Simulation summary

Compound & Space group & Case & Theory & Remark & Result & lab value \\
\hline
hafnium tungsten carbide (Hf$_{2}$WC$_{3}$) & I4/mmm, No. 139 & - & r2SCAN & doubtful: it includes the strain energy of another functional's geometry & formation energy -0.70 eV per atom & - \\
CoSrNO$_{2}$ & P4/mmm, No. 123 & - & WC & - & magnetization M 0.11 μB per atom & - \\
rock-salt ZnO & Fm-3m & - & GW (G0W0 from PBE) & - & calculated minimum direct band gap 2.940 eV & ZnO (wurtzite, P63mc): band gap 3.37 eV (bulk) \\
MnP-type nickel monosilicide & Pnma, No. 62 & - & SevenNet-l3i5 (machine-learned potential) & - & volume per atom 12.2 Å³/atom & volume 12.10 Å³/atom (diffraction) \\
InAlO3 & R3c & +0.5% biaxial strain in the (0001) plane & SevenNet-l3i5 (machine-learned potential) & - & total energy per atom referenced to zero strain 0.710 meV atom⁻¹; mean in-plane normal stress in the tension-positive convention 2.136 GPa & - \\
scandium & R$\bar{3}$m, No. 166 & - & PBEsol & - & volume per atom 23.6 Å³/atom & Sc (P63/mmc): volume 24.97 Å³/atom (diffraction) \\
bismuth oxytelluride & R3m, No. 160 & pressure: 6 GPa & rev-vdW-DF2 & - & volume per atom 19.5 Å³/atom & - \\
Ca$_{2}$PI & R$\bar{3}$m, No. 166 & uniaxially strained by +2.4% along [11$\bar{2}$0] & PBE+D3 & - & direction-averaged hole mass m$_{h}$ (harmonic mean) 0.690 m0; total energy per atom referenced to zero strain 3.268 meV atom⁻¹; uniaxial stress (tension positive) 1.523 GPa & - \\